Computed values

| compound | space group | system | theory | result | experimental value |
|---|---|---|---|---|---|
| trigonal Ta6CN2 | P312, No. 149 | neutral N self-interstitial, cell size N_atoms = 27 | LDA | density of states within about 0.4 eV of the Fermi level 0.374 states/eV per atom | - |
| hexagonal NaHg2 | P6/mmm, No. 191 | - | PET-OMAD-S (machine-learned potential) | volume 23.3 Å³ per atom | volume = 23.58 Å³/atom (diffraction) |
| orthorhombic As | - | two-dimensional (2D) nanosheet, 5-layer | r2SCAN+D3(BJ) | calculated smallest direct gap 0.243 eV | bulk As (Cmce): band gap = 0.29 eV (quoted from a scanning tunnelling study) |
| tetragonal RuO2 | P4_2/mnm, No. 136 | F incorporated on the O sublattice, 1 of 16 replaced | r²SCAN | density of states within about 0.4 eV of the Fermi level 0.547 states/eV per atom | - |